First-principles data

* CdZn3SnO6 (R3m): DFT-PBEsol (remark: without LO-TO splitting) highest optical phonon frequency at Γ 595 cm⁻¹
* NbVSi (P4/nmm, No. 129): DFT-PBEsol (remark: without LO-TO splitting) highest optical phonon frequency at Γ 416 cm⁻¹
* Zr2Ta2SiGe (Imma, No. 74), biaxially strained by -1% in the (001) plane: PET-OMAD-S (machine-learned potential) (remark: without LO-TO splitting) highest optical phonon frequency at Γ 343 cm⁻¹
* GeSi7C2 (R3m, No. 160): DFT (r2SCAN) (remark: without LO-TO splitting) highest optical phonon frequency at Γ 749 cm⁻¹
* V2W (I4/mmm, No. 139): DFT-PBEsol (remark: without LO-TO splitting) highest optical phonon frequency at Γ 282 cm⁻¹
* MgLaCu2 (Fm-3m, No. 225), biaxially strained by +2.4% in the (111) plane: optB88-vdW (remark: doubtful: the result may have an error that comes from the set-up or the analysis; without LO-TO splitting) highest optical phonon frequency at Γ 254 cm⁻¹
* BaSrZn4 (Imm2, No. 44): PET-OMat-S (machine-learned potential) (remark: doubtful: it relaxed to a cell whose proportions differ from the given one's by over 8%; without LO-TO splitting) highest optical phonon frequency at Γ 133 cm⁻¹
* BaSr3SiGe3 (Pmm2, No. 25): DFT-PBEsol (remark: without LO-TO splitting) highest optical phonon frequency at Γ 279 cm⁻¹
* TiVW2 (Cmmm, No. 65): DFT-PBEsol (remark: without LO-TO splitting) highest optical phonon frequency at Γ 257 cm⁻¹
* D019 Fe3Sn (P63/mmc), +2.4% biaxial strain in the (0001) plane: HSE12s (remark: doubtful: the cells may be in different spin or electronic states, so their differences needn't come from the stated change; without LO-TO splitting) highest optical phonon frequency at Γ 249 cm⁻¹
* Be2Zn2Se3Te (R3m, No. 160): DFT (r2SCAN) (remark: without LO-TO splitting) highest optical phonon frequency at Γ 545 cm⁻¹
* Mo3Cr (Immm), +2% biaxial strain in the (001) plane: hybrid DFT (HSE06) (remark: without LO-TO splitting) highest optical phonon frequency at Γ 309 cm⁻¹
* In4P2AsSb (P3m1, No. 156), biaxially strained by -2% in the (0001) plane: DFT (r2SCAN) (remark: without LO-TO splitting) highest optical phonon frequency at Γ 326 cm⁻¹
* Mg2C (Fm-3m), +3% biaxial strain in the (001) plane, other dimensions held: BLYP (remark: without LO-TO splitting) highest optical phonon frequency at Γ 363 cm⁻¹
* YMn2Ga2C (P4/mmm, No. 123), -3% axial strain along [100] at fixed cross-section: MACE-MPA-0 (machine-learned potential) (remark: without LO-TO splitting) highest optical phonon frequency at Γ 544 cm⁻¹
* tin ditelluride (P-3m1, No. 164): DFT (LDA) (remark: without LO-TO splitting) highest optical phonon frequency at Γ 147 cm⁻¹
* Ni3InSn2 (P6/mmm, No. 191), biaxially strained by +3% in the (0001) plane: DFT-PBEsol (remark: without LO-TO splitting) highest optical phonon frequency at Γ 249 cm⁻¹
* aluminium tetraoxycarbide (Cmc21, No. 36), biaxially strained by -0.5% in the (001) plane: DFT-PBEsol (remark: without LO-TO splitting) highest optical phonon frequency at Γ 898 cm⁻¹
* Ti2Cd (I4/mmm, No. 139), in the Ti2Zn lattice: hybrid DFT (HSE06) (remark: without LO-TO splitting) highest optical phonon frequency at Γ 350 cm⁻¹
* elemental tin (P21/m, No. 11): DFT-PBEsol (remark: without LO-TO splitting) highest optical phonon frequency at Γ 199 cm⁻¹ [experiment: Sn (beta-Sn, body-centred tetragonal, I41/amd): highest zone-centre phonon 125.1 cm⁻¹ (300 K, Raman scattering)]
* SrLiBi (P-6m2, No. 187): optB88-vdW (remark: without LO-TO splitting) highest optical phonon frequency at Γ 363 cm⁻¹
* MgAg2SiSe4 (I-42m, No. 121), under uniaxial strain of -1.5% in the [001] direction: hybrid DFT (HSE06) (remark: without LO-TO splitting) highest optical phonon frequency at Γ 419 cm⁻¹
* In3Al3P2Sb4 (P3m1), at 1.5 GPa: DFT (r2SCAN) (remark: without LO-TO splitting) highest optical phonon frequency at Γ 428 cm⁻¹
* Mg3ScGaO6 (R3m, No. 160): MACE-MPA-0 (machine-learned potential) (remark: without LO-TO splitting) highest optical phonon frequency at Γ 617 cm⁻¹
* CaMgZn2Al (I-4m2, No. 119): DFT (r2SCAN) (remark: without LO-TO splitting) highest optical phonon frequency at Γ 272 cm⁻¹
* BeCd2Zn5Te8 (R3m): MACE-MPA-0 (machine-learned potential) (remark: without LO-TO splitting) highest optical phonon frequency at Γ 464 cm⁻¹
* InGa4P5 (I-4m2): hybrid DFT (HSE06) (remark: without LO-TO splitting) highest optical phonon frequency at Γ 386 cm⁻¹
* Ba2ZrTiO6 (Fm-3m), -0.75% uniaxial strain along [111]: DFT-PBEsol (remark: without LO-TO splitting) highest optical phonon frequency at Γ 783 cm⁻¹
* TiMo2 (Cmcm, No. 63): SevenNet-0 (machine-learned potential) (remark: without LO-TO splitting) highest optical phonon frequency at Γ 235 cm⁻¹
* PdPtSn4 (P4/mmm, No. 123): DFT-PBEsol (remark: without LO-TO splitting) highest optical phonon frequency at Γ 167 cm⁻¹
* PNSe (P32, No. 145): SevenNet-l3i5 (machine-learned potential) (remark: without LO-TO splitting) highest optical phonon frequency at Γ 1130 cm⁻¹
* Sn3S2Se4 (Cm, No. 8), biaxially strained by +0.5% in the (001) plane: r2SCAN+D3(BJ) (remark: without LO-TO splitting) highest optical phonon frequency at Γ 307 cm⁻¹